| compound | space group | case | measured | functional | remark | result |
|---|---|---|---|---|---|---|
| V4NbTi | No. 216 | - | - | WC | - | DOS near E_F (about ±0.2 eV) 1.817 states/eV per atom |
| CoMnS2 | No. 115 | - | - | LDA | - | computed E_gap 0.00 eV |
| Zr3PbO8 | P-43m | - | - | r2SCAN | - | cell volume per atom 11.5 Å³ per atom |
| SnNiAuIn | No. 156 | - | - | OFR2 | - | formation energy from the elements -0.24 eV per atom |
| AgLi3Ba4P4 | No. 44 | - | - | AM05 | doubtful: it includes the strain energy of another functional's geometry | formation energy from the elements -0.87 eV per atom |
| ZnCd2MgO4 | No. 6 | - | - | PBE0-1/3 | - | arithmetic mean of the Voigt and Reuss shear moduli 33.60 GPa; Young's modulus E in the Hill approximation 92.42 GPa; Hill-averaged Poisson ratio 0.375; polycrystalline longitudinal elastic wave velocity v_l 5.435 km/s; shear sound speed (polycrystalline) 2.427 km/s; Debye characteristic temperature from elastic data 340.1 K |
| rhombohedral antimony telluride | No. 166 | -1.6% uniaxial strain along [1-100] | unstrained Sb2Te3 (rhombohedral, R-3m): highest zone-centre phonon = 165 cm⁻¹ (Raman spectroscopy) | rVV10 | without LO-TO splitting | top zone-centre optical mode 157 cm-1 |
| PbMg4Te3Se2 | C2/m | - | - | SOGGA | - | computed E_gap 0.98 eV |